demicheleite-(Cl) (BiSCl) (Pnma) by DFT (PBEsol) -> computed band gap 1.75 eV [observed: band gap 1.9 eV (powder)]